Calculated properties

CaRhO6Br in P312 was studied in AM05 (remark: doubtful), where its static relative permittivity equals 20.9. LaPdPb in P63mc was studied in DFT (LDA), where its density of states within about 0.2 eV of the Fermi energy equals 0.603 states/eV per atom. S$_6$SeTeZn$_8$ in No. 160 was studied in DFT (PBEsol), where its bulk modulus B equals 71 GPa. CoIn$_2$Ni in No. 123 was studied in PET-OMat-S (machine-learned potential), where its lowest optical phonon frequency at Γ (imaginary shown as negative) equals 106.0 1/cm. Within optB88-vdW, InGa2Al2As5 in I-4m2 is found to have a hole conductivity effective mass (directional harmonic mean) of 0.107 m_e. barium titanium sulfide (BaTiS$_3$) in No. 12 was studied in DFT (r2SCAN), where its cell volume per atom equals 23.4 Å³/atom. Experimentally, BaTiS3 (P63/mmc) has a volume of 22.92 Å³/atom (diffraction). Within LDA (VWN), Lu2RuP in Amm2 (on the lattice of La2RuP) is found to have a density of states within about 0.2 eV of the Fermi energy of 0.599 states/eV per atom and a mean Fermi velocity ⟨v$_F$⟩ of 3.304 10⁵ m/s. Cd$_2$MgPbSe$_6$Zn$_2$ in No. 8 was studied in HISS, where its computed electronic band gap equals 2.50 eV. CoPtGe in F-43m was studied in DFT (r2SCAN), where its density of states within about 0.2 eV of the Fermi energy equals 0.501 states/eV per atom and its mean Fermi velocity ⟨v$_F$⟩ equals 5.806 10⁵ m/s. zinc-blende beryllium selenide in No. 216 was studied in rev-vdW-DF2, where its mean phonon thermal conductivity κ$_{ph}$ at a temperature of 300 K equals 103.3 W/(m·K) and its mean κ$_{lat}$ of the monoisotopic crystal at T = 300 K equals 245.7 W/(m·K). Within DFT (PBEsol), magnesium metavanadate (MgV$_2$O$_6$) in No. 12 (at 16 GPa) is found to have a lowest optical phonon frequency at Γ (imaginary shown as negative) of 180.6 1/cm, a mean phonon thermal conductivity κ$_{ph}$ at a temperature of 300 K of 8.456 W/(m·K) and a mean κ$_{lat}$ of the monoisotopic crystal at T = 300 K of 8.481 W/(m·K). In$_3$Ti$_4$W in No. 123 was studied in DFT (PBEsol), where its bulk modulus B equals 120 GPa. Within DFT (r2SCAN), BaCa$_2$IrLa in No. 123 (on the lattice of BaCa2LaNi) is found to have a density of states within about 0.2 eV of the Fermi energy of 0.791 states/eV per atom, a Drude plasma energy ħω_p averaged over directions of 2.734 eV, a basal-plane Drude plasma energy ħω_p of 2.744 eV, an ω$_p$ ∥ c of 2.716 eV, a mean ρ$_0$ × λ over crystal directions of 24.43 10⁻¹⁶ Ω m² and a ρ$_{0λ}$ within the basal plane of 24.18 10⁻¹⁶ Ω m². α-tungsten carbide was studied in vdW-DF3-opt2, where its density of states within about 0.2 eV of the Fermi energy equals 0.149 states/eV per atom. Within DFT (r2SCAN), Ag$_2$PbS$_2$ in No. 164 is found to have a computed min. direct gap of 0.754 eV. wurtz-kesterite Ag$_2$S$_4$SiZn (+3% biaxial strain in the (010) plane) was studied in DFT (r2SCAN) (remark: without LO-TO splitting), where its highest phonon wavenumber at q = 0 (without LO–TO splitting) equals 508 1/cm. gudmundite (FeSSb) was studied in PET-OMat-S (machine-learned potential), where its mean phonon thermal conductivity κ$_{ph}$ at a temperature of 300 K equals 15.67 W/(m·K) and its mean κ$_{lat}$ of the monoisotopic crystal at T = 300 K equals 15.88 W/(m·K). FeIr$_5$ in No. 65 was studied in r2SCAN+SOC, where its density of states within about 0.4 eV of the Fermi energy equals 0.918 states/eV per atom, its largest atomic spin magnetic moment equals 3.187 Bohr magnetons and its maximum magnitude of the site-projected orbital moment equals 0.083 Bohr magnetons. Within SOGGA11, Y2Se3 in Fddd is found to have a cell volume per atom of 30.1 Å³/atom. ZrVW2N2 in Amm2 was studied in DFT (PBEsol), where its cell volume per atom equals 12.5 Å³/atom. Within hybrid DFT (HSE06), HfPd in No. 129 is found to have a cell volume per atom of 18.3 Å³/atom. In2Te3 in P21/m was studied in hybrid DFT (HSE06), where its computed electronic band gap equals 0.89 eV. In experiments on In2Te3 (F-43m), the band gap is 1.0 eV (298 K). Within DFT (PBEsol), KRbSrCd2S4 in Cm is found to have a formation energy of -1.19 eV per atom. Within revPBE0+SOC, Cd$_5$S$_3$SeTe in No. 44 is found to have a computed electronic band gap of 1.84 eV. Cu$_2$LaPt$_3$ in No. 191 was studied in DFT (PBEsol) (remark: doubtful), where its phonon-induced electrical resistivity parallel to the basal plane at 300 K equals 30.99 μΩ·cm, its electron-phonon mass enhancement parameter λ equals 0.387 and its electronic MFP λ$_e$ (T = 300 K) equals 6.827 nm. osbornite (titanium nitride) was studied in AM05, where its computed electronic band gap equals 0.00 eV. In the lab, it shows a band gap of 0 eV (rock-salt (B1), a metal, no gap). Within AFQMC, Ba2BeN2 in I4/mmm is found to have an atomization energy per atom of 4.222 eV per atom. Within hybrid DFT (HSE06), Al$_2$Co in No. 189 is found to have a computed electronic band gap of 0.00 eV. Within SG4, AgInSr in No. 12 is found to have a density of states within about 0.2 eV of the Fermi energy of 0.571 states/eV per atom. As$_3$BiSiSnZn$_2$ in No. 1 was studied in BEEF-vdW (remark: doubtful: the gap is so narrow that the bands may be crossed or inverted), where its computed min. direct gap equals 0.133 eV. Within DFT (r2SCAN), CaGa$_3$La$_2$ in No. 123 (+2.4% uniaxial strain along [001]) is found to have a density of states within about 0.2 eV of the Fermi energy of 0.714 states/eV per atom and a uniaxial stress (tension positive) of 0.840 GPa. CdSeTe$_3$Zn$_3$ in No. 160 was studied in DFT (r2SCAN), where its hole conductivity effective mass (directional harmonic mean) equals 0.241 m_e and its maximum zone-centre vibrational frequency of the computational cell equals 181.2 1/cm.